Task: estimate the PBE result for Co2ZrSi6 in #164 ((11-20) plane strained biaxially by -2%).
Answer: cell length a 3.651 angstrom, cell length c 11.02 angstrom, crystallographic density Dx 4.837 g/cm^3, mean NN distance 2.311 angstrom, shortest bond length from Zr to its first coordination sphere 2.707 angstrom and largest Zr–ligand distance in the first coordination shell 2.985 angstrom

Q: What does PBEsol give for willemite-II Si3N4 in #220?
A: The cell length a is 6.457 angstrom, the crystallographic density Dx is 3.461 g/cm^3, the mean NN distance is 1.748 angstrom, the shortest bond length from Si to its first coordination sphere is 1.748 angstrom and the largest Si–ligand distance in the first coordination shell is 1.748 angstrom.
Experimentally, Si3N4 (amorphous) has a density of 3.1 g/cm³.

Q: What does PBEsol give for Ni2InSb in #4 (at p = 6 GPa)?
A: The cell length a is 4.861 angstrom, the lattice parameter b is 5.006 angstrom, the cell length c is 5.029 angstrom, the crystallographic density Dx is 9.644 g/cm^3, the mean NN distance is 2.541 angstrom and the shortest bond length from Sb to its first coordination sphere is 2.503 angstrom.

Task: estimate the r²SCAN result for β-Zn2V2O7 (-2.4% strain applied along the [100] axis).
Answer: cell length a 6.343 angstrom, lattice parameter b 8.571 angstrom, cell length c 4.997 angstrom, crystallographic density Dx 4.330 g/cm^3, mean NN distance 1.773 angstrom and shortest bond length from V to its first coordination sphere 1.703 angstrom

Q: What does PBEsol give for ordered Cd0.75Hg0.25Te in #160?
A: The cell length a is 4.606 angstrom, the cell length c is 45.03 angstrom, the crystallographic density Dx is 6.312 g/cm^3 and the mean NN distance is 2.817 angstrom.

Q: What does PBE give for a 2D sheet of BiSbTe3?
A: The cell length a is 4.374 angstrom, the mean NN distance is 3.081 angstrom and the geometric thickness (center to center of the outermost atoms) is 7.487 angstrom.

Task: estimate the PBE result for Hf3GeO8 in P-43m (+1% biaxial strain in the (111) plane).
Answer: cell length a 5.077 angstrom, crystallographic density Dx 9.345 g/cm^3, mean NN distance 1.971 angstrom, shortest bond length from Hf to its first coordination sphere 2.083 angstrom, largest Hf–ligand distance in the first coordination shell 2.372 angstrom and out-of-plane strain normal to (111) -1.057 %

Q: What does PBEsol give for CsAuO2 in #63?
A: The cell length a is 5.146 angstrom, the lattice parameter b is 12.35 angstrom, the cell length c is 6.047 angstrom, the crystallographic density Dx is 6.254 g/cm^3 and the mean NN distance is 2.230 angstrom.

Task: estimate the PBE+D3(BJ) result for ordered PbSi0.5Ge0.5N2 in #156 ((0001) plane strained biaxially by +1%).
Answer: cell length a 3.213 angstrom, cell length c 14.36 angstrom, crystallographic density Dx 7.386 g/cm^3, mean NN distance 1.939 angstrom, shortest bond length from Pb to its first coordination sphere 2.264 angstrom and largest Pb–ligand distance in the first coordination shell 2.267 angstrom

Task: estimate the PBEsol result for BiPd in #194.
Answer: cell length a 4.253 angstrom, cell length c 5.648 angstrom, crystallographic density Dx 11.84 g/cm^3 and mean NN distance 2.828 angstrom
As measured, BiPd (P63/mmc) has a = 4.23, c = 5.69 Å (sobolevskite) and a density of 11.88 g/cm³ (sobolevskite, X-ray density).

Task: estimate the PBEsol result for a 2D sheet of In6Se5S.
Answer: cell length a 6.876 angstrom, mean NN distance 2.602 angstrom and geometric thickness (center to center of the outermost atoms) 5.376 angstrom

Task: estimate the LDA result for WTeO3Se3 in #35 (at p = 3 GPa).
Answer: cell length a 7.639 angstrom, lattice parameter b 9.237 angstrom, cell length c 5.285 angstrom, crystallographic density Dx 5.311 g/cm^3, mean NN distance 2.095 angstrom and shortest bond length from W to its first coordination sphere 1.725 angstrom

Task: estimate the PBE result for FeGa2Te4 in #111.
Answer: cell length a 5.974 angstrom, cell length c 6.095 angstrom, crystallographic density Dx 5.386 g/cm^3 and mean NN distance 2.623 angstrom

Task: estimate the PBEsol result for Zr4Ti3N7 in C2/m (-2% biaxial strain in the (001) plane).
Answer: cell length a 13.39 angstrom, lattice parameter b 3.054 angstrom, cell length c 7.741 angstrom, crystallographic density Dx 6.846 g/cm^3, mean NN distance 2.137 angstrom and shortest bond length from Ti to its first coordination sphere 2.092 angstrom

Q: What does PBEsol give for Ga in #64 ((100) plane strained biaxially by -1%) (remark: doubtful: the k-mesh, or the interpolation on it, may be too coarse)?
A: The cell length a is 4.588 angstrom, the crystallographic density Dx is 6.029 g/cm^3, the mean NN distance is 2.479 angstrom, the shortest bond length from Ga to its first coordination sphere is 2.479 angstrom, the largest Ga–ligand distance in the first coordination shell is 2.802 angstrom and the out-of-plane strain normal to (100) is 0.884 %.
As measured, Ga (Cmce) has a = 4.511, b = 7.645, c = 4.517 Å (diffraction, on the paper's own axes). As measured, unstrained Ga (alpha (A11), Cmce) has a density of 5.91 g/cm³.

Task: estimate the PBEsol result for orthorhombic La2TiO5 ((001) plane strained biaxially by -2%).
Answer: cell length a 10.74 angstrom, lattice parameter b 3.824 angstrom, cell length c 11.66 angstrom, crystallographic density Dx 5.627 g/cm^3, mean NN distance 2.063 angstrom and shortest bond length from La to its first coordination sphere 2.372 angstrom
As measured, La2TiO5 (Pnma) has a = 10.97, b = 3.93, c = 11.37 Å (diffraction, on the paper's own axes). As measured, unstrained La2TiO5 (Pnma) has a density of 5500 kg/m³.

Q: What does PBEsol give for KMo3S3 in P63/m?
A: The cell length a is 8.723 angstrom, the cell length c is 4.396 angstrom, the crystallographic density Dx is 4.851 g/cm^3, the mean NN distance is 2.589 angstrom, the shortest bond length from S to its first coordination sphere is 2.460 angstrom and the largest S–ligand distance in the first coordination shell is 2.563 angstrom.
Experiment gives KMo3S3 (P63/m) a = 8.82, c = 4.44 Å.

Task: estimate the PBE+U result for DyEu2In3Pb2 in #63.
Answer: cell length a 10.37 angstrom, lattice parameter b 8.423 angstrom and cell length c 10.91 angstrom

Q: What does PBE give for Cr3B4 in #71 ((001) plane strained biaxially by -1%)?
A: The cell length a is 2.889 angstrom, the lattice parameter b is 2.909 angstrom, the cell length c is 13.09 angstrom, the crystallographic density Dx is 6.015 g/cm^3, the mean NN distance is 1.921 angstrom and the shortest bond length from Cr to its first coordination sphere is 2.132 angstrom.
Experiment gives Cr3B4 (Immm) a = 2.952, b = 2.986, c = 13.02 Å (diffraction, on the paper's own axes). Experiment gives unstrained Cr3B4 (orthorhombic, Immm) a density of 5.76 g/cm³.

Q: What does PBEsol give for cubic perovskite KNbO3?
A: The cell length a is 3.986 angstrom, the crystallographic density Dx is 4.720 g/cm^3, the mean NN distance is 2.158 angstrom, the shortest bond length from K to its first coordination sphere is 2.819 angstrom and the largest K–ligand distance in the first coordination shell is 2.819 angstrom.
Measurements on it find a = 4.007 Å (perovskite, single lattice constant given, cubic cell implied) and a density of 4.634 g/cm³ (cubic perovskite, calculated from crystal structure).

Task: estimate the PBEsol result for Ti4W3IrSi8 in #6 (+1% strain applied along the [010] axis).
Answer: cell length a 5.916 angstrom, lattice parameter b 4.005 angstrom, cell length c 9.560 angstrom, crystallographic density Dx 8.503 g/cm^3, mean NN distance 2.484 angstrom and shortest bond length from Ir to its first coordination sphere 2.492 angstrom

Task: estimate the PBEsol result for TiSiC2 in #160 (-0.8% strain applied along the [0001] axis).
Answer: cell length a 3.174 angstrom, cell length c 15.86 angstrom, crystallographic density Dx 3.598 g/cm^3, mean NN distance 1.923 angstrom, shortest bond length from C to its first coordination sphere 1.892 angstrom and largest C–ligand distance in the first coordination shell 2.056 angstrom

Task: estimate the PBEsol result for a 2D sheet of NiClI.
Answer: cell length a 3.661 angstrom, mean NN distance 2.496 angstrom and geometric thickness (center to center of the outermost atoms) 2.765 angstrom

Q: What does r²SCAN+D3(BJ) give for Ba2N in #166 (remark: doubtful)?
A: The cell length a is 3.985 angstrom.
In the lab, it shows a = 4.029, c = 22.425 Å (293 K, diffraction).

Task: estimate the PBEsol result for Y2O2Te in #139 ((001) plane strained biaxially by -1%).
Answer: cell length a 3.851 angstrom, cell length c 12.38 angstrom, crystallographic density Dx 6.104 g/cm^3, mean NN distance 2.448 angstrom, shortest bond length from O to its first coordination sphere 2.215 angstrom and largest O–ligand distance in the first coordination shell 2.215 angstrom

Task: estimate the PBE+U result for Gd3MnFeC6 in #176.
Answer: cell length a 8.140 angstrom and cell length c 5.031 angstrom

Task: estimate the r²SCAN result for ordered Ba0.5Sr0.5Zr0.5Ti0.5O3 in #25.
Answer: cell length a 4.078 angstrom, lattice parameter b 16.10 angstrom, cell length c 4.151 angstrom, crystallographic density Dx 5.604 g/cm^3, mean NN distance 2.113 angstrom and largest O–ligand distance in the first coordination shell 2.144 angstrom

Q: What does r²SCAN give for Ti2N2O in #36 ((100) plane strained biaxially by -3%)?
A: The cell length a is 10.26 angstrom, the lattice parameter b is 5.837 angstrom, the cell length c is 5.272 angstrom, the crystallographic density Dx is 2.940 g/cm^3, the mean NN distance is 1.849 angstrom and the shortest bond length from N to its first coordination sphere is 1.891 angstrom.

Task: estimate the r²SCAN result for cubic PbTiO3 (relaxed from Pm-3m).
Answer: cell length a 3.940 angstrom, crystallographic density Dx 8.230 g/cm^3, mean NN distance 2.133 angstrom and closest interatomic contact involving lead 2.786 angstrom
When it is measured, a = 3.96 Å (cubic perovskite). When PbTiO3 (P4mm) is measured, the density is 7.9 g/cm³ (single crystal).

Task: estimate the PBE+D3(BJ) result for SbSI in #62 (+2.25% strain applied along the [001] axis).
Answer: cell length a 8.394 angstrom, lattice parameter b 4.037 angstrom, cell length c 10.33 angstrom, crystallographic density Dx 5.328 g/cm^3, mean NN distance 2.715 angstrom and shortest bond length from Sb to its first coordination sphere 2.509 angstrom
Experimentally, SbSI (Pnma) has a = 8.49, b = 4.16, c = 10.1 Å (diffraction, on the paper's own axes). Experimentally, unstrained SbSI (Pnma) has a density of 5.33 g/cm³ (308 K, X-ray).

Q: What does PBEsol give for K2NaGaAs2 in #72 ((001) plane strained biaxially by -2%)?
A: The cell length a is 6.567 angstrom, the lattice parameter b is 14.48 angstrom, the cell length c is 6.611 angstrom, the crystallographic density Dx is 3.389 g/cm^3, the mean NN distance is 2.841 angstrom and the shortest bond length from Na to its first coordination sphere is 2.914 angstrom.
In experiments on K2NaGaAs2 (Ibam), a = 6.733, b = 14.809, c = 6.574 Å (diffraction, on the paper's own axes). In experiments on unstrained K2NaGaAs2 (Ibam), the density is 3.25 g/cm³ (X-ray density).

Q: What does PBEsol give for β-LuBO3?
A: The cell length a is 4.915 angstrom, the cell length c is 16.08 angstrom, the crystallographic density Dx is 6.922 g/cm^3 and the mean NN distance is 1.552 angstrom.
Measurements on LuBO3 (R-3c) find a = 4.91, c = 16.21 Å (calcite, 298 K). Measurements on LuBO3 (phase not stated) find a density of 6.9 g/cm³.